Computed values

Crystal & Space group & System & Theory & Remark & Result & experiment \\
\hline
MgBr$_{2}$·6H$_{2}$O & No. 12 & (110) face & r2SCAN+rVV10 & - & ionization potential 6.87 eV & - \\
MgTeO4 & Cmmm & temperature: 300 & Boltzmann equation in PET-MAD, on a structure that the potential relaxed and DFT didn't & - & mean lattice thermal conductivity at 300 K by the Boltzmann equation in a learned potential 29.37 W/(m K); lattice thermal conductivity in its best direction at 300 K by the Boltzmann equation in a learned potential 47.04 W/(m K); lattice thermal conductivity in its worst direction at 300 K by the Boltzmann equation in a learned potential 11.31 W/(m K); ratio of the best direction's lattice thermal conductivity to the worst's at 300 K by the Boltzmann equation in a learned potential 4.16; mean lattice thermal conductivity with one isotope of each element at 300 K by the Boltzmann equation in a learned potential 30.34 W/(m K); mean width of the phonons, as a share of their frequency, at 300 K by the Boltzmann equation in a learned potential 1.06 % & - \\
AuCu$_{2}$ & No. 65 & (010) face & r²SCAN & - & surface energy 1.18 J/m² & - \\
RuLa$_{3}$NaO$_{6}$ & No. 167 & - & HSE06 & with a line 85% as strong at 155 cm⁻¹ & strongest infrared line in HSE06 454 cm⁻¹ & - \\
Al$_{2}$GeTe & No. 122 & - & r²SCAN & - & electronic permittivity by r2SCAN 10.07 & - \\
BaLaThCu2AuBi4 & Cc & - & r²SCAN & - & bulk modulus 63 GPa & - \\
Ca2Rh3In & P63/mmc & spin-orbit: if heavy & r2SCAN with the coupling to phonons & - & Sommerfeld coefficient γ in r2SCAN, with any correction for spin-orbit coupling 11.26 mJ/(mol K²) & - \\
Rb$_{2}$Se$_{2}$O$_{7}$ & No. 15 & (010) face & r²SCAN & - & surface energy 0.19 J/m² & - \\
Mg6As3P & P-3m1 & temperature: 900, bands: hse06, carriers: electrons, doping: 19 & strained cells' stresses (r2SCAN+rVV10) & - & longitudinal modulus, as AMSET was given it 99 GPa & - \\
VTiSiO$_{6}$ & No. 102 & - & Meep, on r2SCAN+U with the gap of HSE06 & - & wire-grid extinction ratio at 193 nm 32.5 dB; wire-grid transmittance at 193 nm 29 % & - \\
CoO$_{2}$ & No. 60 & - & r2SCAN, at 300 K with vibrations & - & volume at 300 K with vibrations by r2SCAN 8.47 Å³ per atom & CoO2 (Cm): volume 10.12 Å³/atom (diffraction) \\
BeB$_{2}$O$_{4}$ & No. 33 & - & r²SCAN & - & density 3.20 g/cm³; energy above competing phases 38 meV/atom; cohesive energy 6.60 eV/atom & - \\
TeO$_{2}$ & No. 19 & - & r2SCAN+D4 & - & shear modulus 32 GPa; Young's modulus 72 GPa & TeO2 (amorphous): shear modulus 20.6 GPa (298 K, ultrasonic), Young's modulus 50.7 GPa (298 K, ultrasonic) \\
ScHf4Ag2B8 & P3m1 & - & r²SCAN & - & bulk modulus 175 GPa & - \\
anti-La2O3-type Mg$_{3}$N$_{2}$ & - & - & HSE06 & - & net magnetic moment 0.00 μB per atom & - \\
Ge3SiO8 & Cmmm & temperature: 300 & r²SCAN & - & lattice thermal conductivity along c at 300 K by the Boltzmann equation in r2SCAN 47.58 W/(m K) & - \\
Cd$_{3}$MgSi$_{4}$P$_{8}$ & No. 5 & - & HSEsol & - & volume 20.7 Å³ per atom & - \\
Si$_{3}$Se$_{5}$S & No. 84 & - & r²SCAN & - & net magnetic moment 0.00 μB per atom & - \\
ThSe & Fm-3m & - & r²SCAN & - & net magnetic moment 0.00 μB per atom & - \\
InRbBr$_{2}$ & No. 62 & - & HSE06+D3 & - & calculated band gap 1.48 eV & - \\
monoclinic TiO & - & - & r2SCAN+U & - & density 4.77 g/cm³; energy above competing phases 19 meV/atom & density 4.93 g/cm³ (α, monoclinic, theoretical density) \\
MoWS$_{4}$ & No. 164 & temperature: 300 & r2SCAN+rVV10 & - & lattice thermal conductivity in r2SCAN with dispersion forces at 300 K in the best direction 153.2 W/(m K); mean lattice thermal conductivity with one isotope of each element at 300 K by the Boltzmann equation in r2SCAN 132.58 W/(m K); share of the heat-carrying phonons' scattering that is by four-phonon collisions at 300 K by the Boltzmann equation in r2SCAN 3.8 %; free path beyond which half of the heat is carried at 300 K by the Boltzmann equation in r2SCAN 313.0 nm; lattice thermal conductivity along a at 300 K by the Boltzmann equation in r2SCAN 153.19 W/(m K); lattice thermal conductivity along b at 300 K by the Boltzmann equation in r2SCAN 153.19 W/(m K) & - \\
MoO$_{3}$ & No. 189 & - & HSE06 & - & calculated least direct gap 3.64 eV & MoO3 (orthorhombic alpha-MoO3, Pnma): smallest direct gap 3.2 eV (nanostructure, diffuse reflectance spectroscopy) \\
VCs$_{4}$Se$_{4}$ & No. 114 & - & r²SCAN & - & formation energy -1.26 eV per atom & - \\